Simulation summary

## hafnium triselenide [P2_1/m], under biaxial strain of -3% in the (001) plane
r2SCAN+D3(BJ) results
lattice constant a: 5.230 Å
lattice constant b: 3.605 Å
lattice constant c: 9.568 Å
density: 7.712 g/cm³
mean distance to the nearest neighbour: 2.526 Å
shortest distance from Hf to its first shell of neighbours: 2.690 Å
lab value: HfSe3 (P21/m): a = 5.379 Å (295 K, powder X-ray diffraction, on the paper's own axes)

## MgCu2O3 [Pmmn], uniaxial strain ∥ [100]: +1%
DFT (PBEsol) results
energy relative to the unstrained cell: 0.729 meV/atom
uniaxial stress, positive in tension: 2.635 GPa

## MoNi9As2 [P4/mmm], under biaxial strain of +3.6% in the (110) plane
r2SCAN meta-GGA results
strain normal to the (110) plane: -2.708 %

## AlCuF6 [R-3]
SevenNet-l3i5 (machine-learned potential) results
lowest optical phonon at the zone centre (negative if imaginary): 131.5 cm⁻¹